First-principles data

SevenNet-l3i5 (machine-learned potential) predicts that SnHfO4 (P-421m) has an elastic constant C44 of 88.03 GPa and a Poisson's ratio (Hill average) of 0.304.
PET-OMat-S (machine-learned potential) predicts that Ti2Ru4AgAl3 (P4mm) has a volume of 14.6 Å³ per atom.
In experiments on HfN (Fm-3m), the plasma energy is 8.01 eV (film, 295 K, Drude-Lorentz fit to published optical spectra). LDA predicts that rock salt hafnium(III) nitride (pressurized to 3 GPa) has a density of states within about 0.2 eV of the Fermi level of 0.288 states/eV per atom, a mean Fermi velocity of 11.40 10⁵ m/s, a Drude plasma energy (mean over directions) of 9.570 eV and a resistivity times mean free path, ρλ (mean over directions) of 6.354 10⁻¹⁶ Ω m².
GGA-PBEsol gives MoP2 (molybdenum diphosphide) (C2/m) a formation energy of -0.61 eV per atom.
GGA-PBE gives a free-standing 2D crystal of SnGeO2 (uniaxially strained by -1.2% along a shortest lattice vector) an ionization potential of 5.45 eV.
rev-vdW-DF2 predicts that NbTa2ReSe8 (P3m1) has a formation energy of -0.65 eV per atom.
In the lab, Si (Fd-3m) shows a volume of 20.02 Å³/atom (298 K, diffraction). Stillinger-Weber (force field) gives R8 elemental silicon a volume of 18.0 Å³ per atom.
GGA-PBEsol gives delafossite CuAlO2 (R-3m) (-0.8% biaxial strain in the (0001) plane) an energy relative to the unstrained cell of 1.568 meV/atom and a mean in-plane stress, positive in tension of -2.866 GPa.